Q: What does DFT (r2SCAN) give for BiO2 (bismuth dioxide) [C2/c]?
A: The r2SCAN high-frequency relative permittivity is 6.35.

Q: What does DFT (r2SCAN) give for Al2SiTe [I-42d]?
A: The r2SCAN high-frequency relative permittivity is 9.71.

Q: What does DFT (r2SCAN) give for Cu2BeSnSe4 [I-4]?
A: The r2SCAN high-frequency relative permittivity is 10.27.

Task: estimate the DFT (r2SCAN) result for Ba3(PO4)2 (barium orthophosphate) [R-3m].
Answer: r2SCAN high-frequency relative permittivity 3.14

Q: What does DFT (r2SCAN) give for CsIOF4 [Pnma]?
A: The r2SCAN high-frequency relative permittivity is 2.32.

Task: estimate the DFT (r2SCAN) result for CuMgInTe3 [Cm].
Answer: r2SCAN high-frequency relative permittivity 8.46

Task: estimate the DFT (r2SCAN) result for CaY2Se2S2 [P2/m].
Answer: r2SCAN high-frequency relative permittivity 5.46

Q: What does DFT (r2SCAN) give for CaF2 [Pnma]?
A: The r2SCAN high-frequency relative permittivity is 2.33.
In experiments on CaF2 (fluorite, Fm-3m), the electronic permittivity is 2.05 (300 K, FT-IR reflectivity and transmittance with Lorentz fit).

Task: estimate the DFT (r2SCAN) result for Ca2Ge3O8 [C2/m].
Answer: r2SCAN high-frequency relative permittivity 3.40

Task: estimate the DFT (r2SCAN) result for BeCdGe2P4 [I-4].
Answer: r2SCAN high-frequency relative permittivity 10.39

Task: estimate the DFT (r2SCAN) result for Sc3AlO6 [R-3].
Answer: r2SCAN high-frequency relative permittivity 4.01

Q: What does DFT (r2SCAN) give for K2Hg3Ge2Se8 [Aea2]?
A: The r2SCAN high-frequency relative permittivity is 5.82.

Q: What does DFT (r2SCAN) give for Sr6N3I2Br [P-3m1]?
A: The r2SCAN high-frequency relative permittivity is 4.85.

Task: estimate the DFT (r2SCAN) result for ZrGe2O6 [P-31m].
Answer: r2SCAN high-frequency relative permittivity 4.26

Q: What does DFT (r2SCAN) give for BeGeAs2 [I-42d]?
A: The r2SCAN high-frequency relative permittivity is 11.09.

Q: What does DFT (r2SCAN) give for LiCaAs [Pnma]?
A: The r2SCAN high-frequency relative permittivity is 7.87.